Crystal & Symmetry & Theory & Volume [Å³/atom] & measured \\
\hline
wolframite-type indium orthovanadate & - & DFT (r2SCAN) & 11.0 & InVO4 (Cmcm): volume 13.53 Å³/atom (diffraction) \\
Sb3As & R-3m & DFT (r2SCAN) & 29.5 & - \\
monoclinic Cd$_4$Zn$_6$SeS$_3$Te$_6$ & #8 & DFT (r2SCAN) & 27.6 & - \\
gamma′-GaSe & R-3m & HSE06+D3 & 25.1 & GaSe (P63/mmc): volume 24.13 Å³/atom (diffraction) \\
CsHg2GaSe4 & I222 & hybrid DFT (HSE06) & 34.2 & - \\
cubic Ni$_3$RhAl$_8$ & #221 & DFT (r2SCAN) & 15.3 & - \\
D022 MoNi$_3$ & - & DFT (r2SCAN) & 11.6 & MoNi3 (Pmmn): volume 11.90 Å³/atom (diffraction) \\
TlCdSbBr6 & P312 & hybrid DFT (HSE06) & 37.3 & - \\